Computed values

| formula | space group | case | method | remark | result | measured |
|---|---|---|---|---|---|---|
| Hf₄S₂Se₅Te | Pm, No. 6 | neutral Se vacancy (VSe) (site 2 of 5), 48-atom cell, μ_i = μ_i(pure element) | rVV10 | doubtful | defect formation enthalpy ΔH_f 3.3 eV | - |
| CaFeNiSi2 | I-4m2 | (100) surface, 7.7 Å film | DFT (PBEsol) | - | work function 4.0 eV | - |
| RuRh2Pt6 | C2/m | - | DFT-LDA | - | calculated E_gap 0.0 eV | - |
| A15 V3Ir | Pm-3n | Ge substituting for Ir, 1 in 8 | vdW-DF3-opt2 | - | DOS near E_F (about ±0.4 eV) 0.879 states/eV per atom | - |
| VRu₂Zn | Fm3̄m, No. 225 | neutral Zn vacancy (Vac_{Zn}), 32-atom simulation cell | r2SCAN meta-GGA | - | avg. 1NN radial relaxation around the defect (+ outward, − inward) -0.083 Å; maximum host-atom displacement 0.083 Å | - |
| Mg₄Pd₂GaAl | P6̄m2, No. 187 | Pt dopant on a Pd site (PtPd) (next to 3 Al and 8 Mg), on 1 of 8 sublattice sites | r2SCAN meta-GGA | - | energy of substitution -1.0 eV | - |
| K2Ni3S4 | Fddd | (010) surface, 5.0 Å film | HSE06 hybrid DFT | - | highest spin magnetic moment among all atomic sites 0.836 Bohr magnetons | - |
| Hf₆VAs₂ | P31m, No. 157 | - | r2SCAN meta-GGA | - | DOS near E_F (about ±0.4 eV) 0.709 states/eV per atom | - |
| NbVO5 | Pnma | Mn substituting for Nb, 1 in 4 | r²SCAN+rVV10 | - | calculated width of the largest electronic gap close to E_F 1.497 eV; calculated highest occupied to lowest unoccupied eigenvalue gap 0.137 eV | - |
| Cr₂Ga₂SeS₅ | Cm, No. 8 | - | PBEsol+DMFT | - | largest screened d-shell local moment in the paramagnetic phase 3.163 Bohr magnetons; highest instantaneous on-site magnetic moment of the d electrons 3.369 Bohr magnetons | - |
| AgCu7 | Cmmm | neutral C interstitial, 32-atom cell, Cu-rich | DFT-LDA | doubtful: it includes the strain energy of another functional's geometry | defect formation enthalpy ΔH_f 2.2 eV | - |
| ZnAl | P4/nmm, No. 129 | neutral interstitial C (Cᵢ), 32-atom supercell, Al-rich conditions | WC | doubtful: it includes the strain energy of another functional's geometry | defect formation enthalpy ΔH_f 1.4 eV | - |
| MgZnPbMnO₆ | R3, No. 146 | - | PET-OMat-S+D3(BJ) (machine-learned potential) | - | volume per atom 11 Å³/atom | - |
| Sc₃Rh₂PdGa₃ | P6̄2m, No. 189 | - | DFT (PBEsol) | doubtful | DOS near E_F (about ±0.2 eV) 0.635 states/eV per atom | - |
| SrMgCu₂ | P6₃/mmc, No. 194 | neutral Sr vacancy (VSr), 32-atom cell, μ_i = μ_i(pure element) | DFT (PBEsol) | - | defect formation enthalpy ΔH_f 2.7 eV | - |
| LaAg₅ | F4̄3m, No. 216 | neutral interstitial N (Nᵢ), 24-atom simulation cell | HSE06 hybrid DFT | - | DOS near E_F (about ±0.4 eV) 0.384 states/eV per atom | - |
| ZnTa₂SO₅ | Amm2, No. 38 | close dopant pair | DD-r²SCANH | - | calculated width of the largest electronic gap close to E_F 2.779 eV; calculated highest occupied to lowest unoccupied eigenvalue gap 2.779 eV | - |
| Nb2IrPd | P4/mmm | (110) surface, 6.0 Å film | HSE06 hybrid DFT | - | calculated E_gap 0.0 eV | - |
| Na3SbCo2O6 | C2/m | (010) surface, 4.5 Å film | r²SCAN+rVV10 | doubtful: it includes the strain energy of another functional's geometry | surface formation energy 1.1 J m-2 | - |
| Ag₃Zn₃Al | P6₃/m, No. 176 | (0001)-oriented surface, 4.4-Å-thick slab | DFT (PBEsol) | doubtful | DOS near E_F (about ±0.2 eV) 0.558 states/eV per atom | - |
| dicalcium stannate | Pbam, No. 55 | Ti dopant on a Sn site (TiSn), on 1 of 4 sublattice sites | N12 | - | calculated width of the largest electronic gap close to E_F 2.646 eV; calculated highest occupied to lowest unoccupied eigenvalue gap 2.646 eV | undoped Ca2SnO4 (Pbam): band gap 5.05 eV |
| huanzalaite (magnesium tungsten oxide) | - | Sr dopant on a Mg site (SrMg), Sr doping level: 12.5% | DD-PBE0 | - | calculated width of the largest electronic gap close to E_F 5.696 eV; calculated highest occupied to lowest unoccupied eigenvalue gap 5.696 eV | MgWO4 (P2/c): optical gap 4.17 eV (at an unstated temperature, by ultraviolet–visible spectroscopy, on a sample made by solid-state reaction) |
| Sn₃Se₄ | C2/m, No. 12 | (0 0 1)-oriented surface, 6.2-Å-thick slab | r2SCAN meta-GGA | - | CBM depth below vacuum 4.0 eV | - |
| TaIrNiZn | I4̄m2, No. 119 | (1 0 0)-oriented surface, 3.9-Å-thick slab | HSE06 hybrid DFT | doubtful: it includes the strain energy of another functional's geometry | surface formation energy 2.3 J m-2 | - |
| Li₃SbNi₂O₆ | C2/m, No. 12 | (0 1 0)-oriented surface, 8.9-Å-thick slab | HSE06 hybrid DFT | - | CBM depth below vacuum 2.3 eV | - |
| RuIr₃ | P6₃/mmc, No. 194 | (101̄1)-oriented surface, 9.6-Å-thick slab | r²SCAN+SOC | - | DOS near E_F (about ±0.2 eV) 1.164 states/eV per atom | - |
| CeOs₂Si₂ | I4/mmm, No. 139 | - | DFT (PBEsol) | - | enthalpy of formation -0.7 eV per atom | - |
| dimagnesium titanate | Pbam, No. 55 | Bi dopant on a Ti site (BiTi), on 1 of 4 sublattice sites | HSE06 hybrid DFT | doubtful: it includes the strain energy of another functional's geometry | energy of substitution 8.5 eV | - |
| RuRhAlSi | F4̄3m, No. 216 | (1 1 0)-oriented surface, 10.4-Å-thick slab | DFT-LDA | - | DOS near E_F (about ±0.2 eV) 0.370 states/eV per atom | - |
| Cu2Sb-type manganese aluminum germanide | P4/nmm, No. 129 | Sn dopant on a Ge site (SnGe), on 1 of 8 sublattice sites | r2SCAN meta-GGA | - | DOS near E_F (about ±0.4 eV) 0.370 states/eV per atom; near-E_F spin polarization 24.72 %; total magnetization of the cell 19.23 Bohr magnetons; highest spin magnetic moment among all atomic sites 2.765 Bohr magnetons | - |
| Al2GeO5 | Pnnm | - | MACE-MPA-0 (machine-learned potential) | - | volume per atom 12 Å³/atom | - |
| beta-cobalt sulphate | - | - | HSE06 hybrid DFT | not the ground state | calculated width of the largest electronic gap close to E_F 4.807 eV; calculated highest occupied to lowest unoccupied eigenvalue gap 4.807 eV; highest spin magnetic moment among all atomic sites 2.699 Bohr magnetons | ordered moment 3.2 μB (β, powder, for Co, non-collinear antiferromagnetic state, low temperature, neutron diffraction) |